First-principles data

We ran r2SCAN+rVV10 on BN (Fmm2) and found that its formation energy is -1.45 eV atom⁻¹. Measurements on BN (phase not stated) find a formation enthalpy of -60.7 kcal/mol (powder, 298 K, combustion calorimetry).
When anatase-type ZrO2 is calculated with rSCAN (remark: doubtful: it includes the strain energy of another functional's geometry), the formation energy is -3.77 eV atom⁻¹. Experiment gives ZrO2 (monoclinic, P21/c) a formation enthalpy of -261.5 kcal/mol, or -3.78 eV/atom (298 K).
We ran PBEsol on Hf2TiC3 (hafnium titanium carbide) (I4/mmm) and found that its formation energy is -0.93 eV atom⁻¹.
When ordered Si1.5Ge0.5CO2 (C2) is calculated with PBE+D3(BJ), the formation energy is -1.38 eV atom⁻¹.
When alpha-PbO2-type GeO2 (Pbcn) is calculated with PBE (remark: doubtful: it includes the strain energy of another functional's geometry), the formation energy is -1.55 eV atom⁻¹. Experimentally, GeO2 (P3121) has a formation enthalpy of -550 kJ/mol (298 K, thermochemical tables).
When ordered Si0.5Ge0.5O2 (C2221) is calculated with LAK, the formation energy is -2.41 eV atom⁻¹.
We ran LDA on Cd3Zn3S4Se2 (P3m1) and found that its formation energy is -0.70 eV atom⁻¹.
We ran PBEsol on ordered Ba0.5Sr0.5Zr0.5Ti0.5O3 (F-43m) and found that its formation energy is -3.31 eV atom⁻¹.